Calculated properties

With PBEsol, we obtain for orthorhombic palladium monosilicide a density of electronic states g(E) within roughly 0.2 eV on either side of the Fermi level of 0.238 states/eV per atom.

Calculations on Ni₂MnIn [Fm3̄m] with PBE yield a density of electronic states g(E) within roughly 0.2 eV on either side of the Fermi level of 0.691 states/eV per atom, a Fermi velocity averaged over the Fermi surface of 4.628 10⁵ m/s, a spin polarization near E_F of -34.58 % and a largest local spin magnetic moment μ_spin of 3.465 μB. As measured, it has an ordered moment of 3.7 μB (for Mn, 15 K, XMCD).

Calculations on BaLaTi₂O₆ [Fm3̄m] with PBEsol yield a density of electronic states g(E) within roughly 0.2 eV on either side of the Fermi level of 0.245 states/eV per atom.

With r²SCAN, we obtain for B2 ZrRu [Pm3̄m] (under biaxial strain of +2.4% in the (001) plane) a density of electronic states g(E) within roughly 0.2 eV on either side of the Fermi level of 0.285 states/eV per atom, a Fermi velocity averaged over the Fermi surface of 6.626 10⁵ m/s, an E_strained − E_unstrained of 24.67 meV atom⁻¹ and an average of the two in-plane principal stresses (tension taken as positive) of 9.249 GPa.

With PBEsol, we obtain for delta′-niobium nitride (uniaxial strain ∥ [11̄00]: +0.8%) a density of electronic states g(E) within roughly 0.2 eV on either side of the Fermi level of 0.308 states/eV per atom, a Fermi velocity averaged over the Fermi surface of 4.150 10⁵ m/s, an E_strained − E_unstrained of 0.533 meV atom⁻¹ and a stress along the uniaxial loading direction (positive for tension) of 2.459 GPa.

With PBE+D3, we obtain for silicon carbide [P6̄m2] a density of electronic states g(E) within roughly 0.2 eV on either side of the Fermi level of 0.284 states/eV per atom and a Fermi velocity averaged over the Fermi surface of 10.79 10⁵ m/s.

Calculations on NbMoPt₆ [P6̄m2] (keeping the NbMoCo₆ lattice) with vdW-DF2 yield a density of electronic states g(E) within roughly 0.2 eV on either side of the Fermi level of 0.691 states/eV per atom.

Calculations on alpha-manganese arsenide with LDA yield a density of electronic states g(E) within roughly 0.2 eV on either side of the Fermi level of 0.817 states/eV per atom, a Fermi velocity averaged over the Fermi surface of 3.010 10⁵ m/s, a spin polarization near E_F of -16.86 % and a largest local spin magnetic moment μ_spin of 2.584 μB. When it is measured, the ordered moment is 3.3 μB (for Mn, at 4 K, by neutron diffraction).

With WC, we obtain for Ba₂PdO₃ [Immm] (under biaxial strain of +3% in the (001) plane) a density of electronic states g(E) within roughly 0.2 eV on either side of the Fermi level of 0.190 states/eV per atom.

Calculations on ZrZn3 [P63/mmc] with AM05 yield a density of electronic states g(E) within roughly 0.2 eV on either side of the Fermi level of 0.435 states/eV per atom.

With LDA, we obtain for CrHfCN [P4/mmm] a density of electronic states g(E) within roughly 0.2 eV on either side of the Fermi level of 0.667 states/eV per atom, a Fermi velocity averaged over the Fermi surface of 3.091 10⁵ m/s, a spin polarization near E_F of 44.54 % and a largest local spin magnetic moment μ_spin of 1.767 μB.

With PBEsol, we obtain for Ba₂FeSnO₆ [P4/mmm] (remark: doubtful) a density of electronic states g(E) within roughly 0.2 eV on either side of the Fermi level of 0.100 states/eV per atom and a spin polarization near E_F of 11.10 %.

Calculations on TaC [R-3m] with LDA yield a density of electronic states g(E) within roughly 0.2 eV on either side of the Fermi level of 0.401 states/eV per atom and a Fermi velocity averaged over the Fermi surface of 2.892 10⁵ m/s.

Calculations on IrNi₂Si₆ [Immm] with LAK yield a density of electronic states g(E) within roughly 0.2 eV on either side of the Fermi level of 0.143 states/eV per atom.

Calculations on CoAu₃AgCd₃ [P4mm] with PBE yield a density of electronic states g(E) within roughly 0.2 eV on either side of the Fermi level of 0.557 states/eV per atom, a spin polarization near E_F of -47.56 % and a largest local spin magnetic moment μ_spin of 1.506 μB.

Calculations on LaRhGe₃ [I4mm] (under biaxial strain of -3% in the (110) plane) with optB88-vdW yield a density of electronic states g(E) within roughly 0.2 eV on either side of the Fermi level of 0.352 states/eV per atom, an E_strained − E_unstrained of 18.89 meV atom⁻¹ and an average of the two in-plane principal stresses (tension taken as positive) of -4.900 GPa.

With vdW-DF-C09, we obtain for a nanosheet of vanadium(III) oxychloride a density of electronic states g(E) within roughly 0.2 eV on either side of the Fermi level of 0.826 states/eV per atom, a spin polarization near E_F of 100 % and a largest local spin magnetic moment μ_spin of 1.889 μB.

Calculations on bismuth antimonate [P4̄m2] with PBEsol (remark: doubtful) yield a density of electronic states g(E) within roughly 0.2 eV on either side of the Fermi level of 0.235 states/eV per atom.

With PBEsol, we obtain for a nanosheet of NbPtS₄ (biaxial strain ε_∥ = +1.2%) (remark: doubtful: the average over energy may be far from the value at the Fermi level itself, and can even change the other way) a density of electronic states g(E) within roughly 0.2 eV on either side of the Fermi level of 0.584 states/eV per atom.

Calculations on a sheet of SnTiS2Se2 with PBEsol yield a density of electronic states g(E) within roughly 0.2 eV on either side of the Fermi level of 0.216 states/eV per atom.

With PW91, we obtain for simple cubic tin (remark: doubtful) a density of electronic states g(E) within roughly 0.2 eV on either side of the Fermi level of 0.584 states/eV per atom.

With LDA, we obtain for WTaAg2 [Imm2] (at 3 GPa) a density of electronic states g(E) within roughly 0.2 eV on either side of the Fermi level of 0.936 states/eV per atom and a Fermi velocity averaged over the Fermi surface of 2.789 10⁵ m/s.

With PW91, we obtain for yuanjiangite (AuSn) (uniaxial strain ∥ [11̄00]: -1%) a density of electronic states g(E) within roughly 0.2 eV on either side of the Fermi level of 0.338 states/eV per atom and a Fermi velocity averaged over the Fermi surface of 11.20 10⁵ m/s.

With PBEsol, we obtain for a nanosheet of HfMoTe₄ (keeping the TiMoTe₄ lattice) (remark: doubtful) a density of electronic states g(E) within roughly 0.2 eV on either side of the Fermi level of 0.467 states/eV per atom.